According to GGA-PBEsol, ScLuSi2O7 (space group C2, no. 5) has a calculated band gap of 4.76 eV.
According to GGA-PBE, Hf4CP4 (space group I4/mmm, no. 139) (biaxially strained by -1.2% in the (001) plane) has a calculated band gap of 0.00 eV.
At the GGA-PBE level, InFeO3 (space group R32) (+3% uniaxial strain along [0001]) shows a calculated band gap of 0.87 eV.
At the r²SCAN+SOC level, Pb2SnTiO6 (lead tin titanium oxide) (space group Fm-3m, no. 225) (-2.25% equibiaxial strain in (001), other strain components zero) shows a calculated band gap of 2.74 eV.
According to LDA, NiSi (nickel silicide) (space group P4/mmm, no. 123) has a calculated band gap of 0.00 eV. In experiments on NiSi (Pnma), the band gap is 0 eV (metallic, no gap).
At the HSE06@PBE level, Hf2ZrSnO8 (hafnium zirconium tin oxide) (space group Cmmm, no. 65) (at 6 GPa) shows a calculated band gap of 4.71 eV.
According to SCAN, SnO2 (tin oxide) (space group I4/m, no. 87) has a calculated band gap of 2.40 eV. Experiment gives SnO2 (rutile, P42/mnm) a band gap of 3.8 eV (powder, UV-vis-NIR diffuse reflectance).
At the LDA level, AgO (silver oxide) (space group P42/mmc, no. 131) (biaxially strained by +0.8% in the (001) plane) shows a calculated band gap of 0.00 eV. In the lab, unstrained AgO (P21/c) shows a band gap of 1.1 eV (upper end of a quoted experimental range).
According to GFN1-xTB (tight binding), GeSi5C6 (space group P3m1, no. 156) has a calculated band gap of 2.27 eV.
According to HSE, InSbAlAs3 (space group Imm2, no. 44) (cell parameters taken from InGaAlAs3) has a calculated band gap of 0.00 eV.
At the PBEsol0 level, PbCdS2 (lead cadmium sulfide) (space group P-6m2, no. 187) shows a calculated band gap of 0.00 eV.
According to GW (G₀W₀@PBE), 3R-MoSe2 (biaxially strained by -1% in the (0001) plane) has a calculated band gap of 1.08 eV. Experiment gives MoSe2 (R3m) an optical gap of 1.54 eV (nanostructure, 1 layer, photoluminescence).
According to rev-vdW-DF2, Pb2BiNbO6 (lead bismuth niobium oxide) (space group Pmm2, no. 25) (at 4 GPa) has a calculated band gap of 1.10 eV.
At the PBE+D3(BJ) level, NaHZnSiO4 (space group P212121, no. 19) (biaxially strained by +2.25% in the (100) plane) shows a calculated band gap of 3.49 eV.
At the GGA-PBE level, ScHf2TaO8 (scandium hafnium tantalum oxide) (space group I-4, no. 82) (biaxially strained by +2% in the (001) plane) shows a calculated band gap of 3.66 eV.
According to LDA, a sheet of VZrTiS6 has a calculated band gap of 0.00 eV.